[HSE06] CsK2BiF6 (R3): calculated band gap = 6.2 eV
[evGW@r2SCAN] K2Mg3GeP4 (C222): calculated band gap = 2.3 eV
[PBEsol] ZrTi2C (Cmmm): calculated band gap = 0.0 eV
[LDA] Mg4Te3Se (Pm-3m): calculated band gap = 0.3 eV
[ωB97X] CaVZnF6 (P312): calculated band gap = 7.9 eV
[TASK] Ba3CaTe4 (Cmmm): calculated band gap = 2.8 eV
[HSE06] BaRa3Pd2O6 (C2): calculated band gap = 1.5 eV
[HISS] LiHf4InC2 (P-6m2): calculated band gap = 0.0 eV
[HSE06] TlSbTe2 (R3m): calculated band gap = 0.6 eV
[LDA] Pb6HfO8 (Fm-3m): calculated band gap = 0.0 eV
[revTPSS] wakefieldite (yttrium orthovanadate): calculated band gap = 3.0 eV [expt.: band gap 3.8 eV (zircon, single crystal, optical absorption and reflectance)]
[HSE06] Sc2AgSi2 (P4/mbm): calculated band gap = 0.0 eV